* Ba7Mo4O19 [C2/m, No. 12]: DFT-HSE06 theoretical E_g 3.62 eV
* Cu2CdGeTe2S2 [C2, No. 5]: r²SCAN+rVV10 G 25 GPa, modulus of elasticity 67 GPa
* NiGaAlO4 [Imma, No. 74]: DFT-r2SCAN total magnetic moment per atom 0.00 Bohr magnetons per atom
* AgZn2AlTe4 [I-42m, No. 121]: r²SCAN+rVV10 mean atomic volume 29.2 Å³ per atom
* Li6Mg (02-21) surface [R-3, No. 148]: DFT-r2SCAN specific surface energy 0.59 J/m2
* NdNiSi2 [Cmcm, No. 63]: DFT-r2SCAN G 74 GPa, modulus of elasticity 185 GPa
* CaCuIn2 (041) surface [Cmcm, No. 63]: DFT-r2SCAN specific surface energy 0.81 J/m2
* Ba6CeO8 [Fm-3m]: DFT-r2SCAN phononic thermal conductivity κ_ph parallel to the crystallographic a axis at 300 K from the BTE at the r2SCAN level 1.76 W m⁻¹ K⁻¹, b-axis lattice thermal conductivity at 300 K from the Boltzmann transport equation with r2SCAN 1.76 W m⁻¹ K⁻¹, phonon thermal conductivity along the c axis at 300 K from r2SCAN Boltzmann transport calculations 1.76 W m⁻¹ K⁻¹, thermal-conductivity-weighted median phonon mean free path at 300 K from r2SCAN BTE calculations 11.1 nm, r2SCAN-BTE orientationally averaged lattice thermal conductivity at 300 K in the isotopically pure limit 1.76 W m⁻¹ K⁻¹, four-phonon scattering fraction for heat-carrying modes at 300 K from the Boltzmann transport equation with r2SCAN 15.2 %
* Ruddlesden–Popper Sr3Ti2O7 [I4/mmm]: DD-RSH-CAM with spin-orbit coupling theoretical E_g 4.62 eV; vs measured: band gap 3.44 eV (powder, 295 K, diffuse reflectance)
* BaCdO2 [Pnma, No. 62]: r²SCAN+rVV10 ρ 7.01 g/cm³, E_compound − E_competing phases -21 meV per atom, cohesive energy (E_coh) 4.41 eV atom⁻¹
* Zn3Al24O40 [Cm, No. 8]: DFT-HSE06 formation energy from the elements -2.90 eV atom⁻¹
* silver sulfide (Ag2S) [Cmcm, No. 63]: DFT-HSE06 theoretical E_g 2.09 eV; vs measured: Ag2S (monoclinic, P21/c): band gap 1.0 eV
* Sc2O2Se [P-3m1, No. 164], temperature: 300: Boltzmann equation in PET-MAD, on a structure that the potential relaxed and DFT didn't MLIP-BTE ⟨κ_lat⟩ at 300 K 11.03 W m⁻¹ K⁻¹, κ_ph at 300 K along the most thermally conductive direction, from the BTE using a machine learning potential (MLP) 11.70 W m⁻¹ K⁻¹, lattice thermal conductivity along the least conductive direction at 300 K (BTE, machine-learned potential) 9.68 W m⁻¹ K⁻¹, highest-to-lowest directional ratio of lattice thermal conductivity κ_l at 300 K obtained by solving the BTE with a machine learning potential (MLP) 1.21, isotropic average of κ_l at 300 K in the absence of isotopic disorder (MLFF-based Boltzmann transport calculation) 11.45 W m⁻¹ K⁻¹, MLIP-BTE average phonon linewidth normalized by frequency at 300 K 1.46 %
* Lu6WO12 [R-3]: HSE06, on the structure from r²SCAN+rVV10 high-frequency dielectric constant (HSE06) 4.08
* Cs2ZrW3O12 (100) surface [C2, No. 5]: r²SCAN+rVV10 specific surface energy 2.42 J/m2
* HfZr2Ni [Cmcm, No. 63]: Meep, on r²SCAN WGP extinction ratio at 365 nm 28.2 dB, wire-grid polarizer transmittance at 365 nm 67 %
* 3C-gallium phosphide: DFT-r2SCAN max. principal κ_L (300 K, BTE, r2SCAN) 102.25 W m⁻¹ K⁻¹
* Sr3Ni4In4 [I-43m]: DFT-r2SCAN second-highest principal plasma energy divided by the highest 1, flat-surface solar absorptance 42 %, light transmittance τ_v of a layer of thickness 200 nm under daylight illumination 0.00 %, quasi-static Q_LSPR (−ε_1/ε_2) at 555 nm 0.28, 555 nm reflectivity 54 %, reflectance difference between polarizations at 555 nm 0 points
* Ti2Si2O7 [C2/m]: DFT-r2SCAN maximum local magnetic moment 0.69 μ_B, magnetic polarization J 0.00 T, FM stabilisation energy against the most favourable competing order -3 meV per magnetic atom
* Tl5NdS4 [C2/m]: HSEsol ρ 7.38 g/cm³, E_compound − E_competing phases 17 meV per atom
* Ba2Fe3F10 [P21/c, No. 14]: r²SCAN+U formation energy from the elements -3.21 eV atom⁻¹
* In3AlAs4 [P-43m], (110) surface: DFT-r2SCAN specific surface energy 0.63 J/m2
* rubidium ozonide (RbO3) [P21/c, No. 14]: PBEsol, on the structure from r²SCAN, of the electrons alone, at long wavelengths PBEsol refractive index 1.607, PBEsol birefringence 0.244
* theta-dinickel silicide (0001) surface [P63/mmc, No. 194], no spin: DFT-r2SCAN specific surface energy 1.93 J/m2
* Na2ZnSiO4 [Pc], temperature: 600, bands: hse06, carriers: electrons, doping: 19: derived from AMSET without the carriers' screening of phonons (r²SCAN's bands fitted to HSE06's, with spin-orbit coupling), and from the phonons' Boltzmann equation (r²SCAN) figure of merit zT at 600 K and optimal electron doping, with κ_l scaled from its 300 K value 0.0334
* Li3YMg4 (001) surface [P4/mmm, No. 123]: DFT-r2SCAN specific surface energy 0.66 J/m2
* Zr6CoAl2 [P-62m, No. 189]: DFT-r2SCAN ρ 6.04 g/cm³, E_compound − E_competing phases 9 meV per atom, cohesive energy (E_coh) 5.45 eV atom⁻¹, electronic density of states at the Fermi level N(E_F) 1.00 per eV per atom; vs measured: density 6.08 g/cm³ (β1-K2UF6 type, X-ray density, X-ray powder diffraction)
* BaInO3 [Pm-3m, No. 221]: DFT-r2SCAN total magnetic moment per atom 0.20 Bohr magnetons per atom
* Hf2CuGe4 [Cmcm, No. 63]: r²SCAN+rVV10 formation energy from the elements -0.49 eV atom⁻¹
* Ca6TiO8 [Fm-3m, No. 225], start: r²SCAN: GW (G0W0 from r²SCAN) theoretical E_g 6.09 eV
* MgZn4O5 [Cmc21, No. 36]: DFT-r2SCAN static k value 8.2
* Magnéli phase V6O11: r²SCAN+rVV10 total magnetic moment per atom 0.47 Bohr magnetons per atom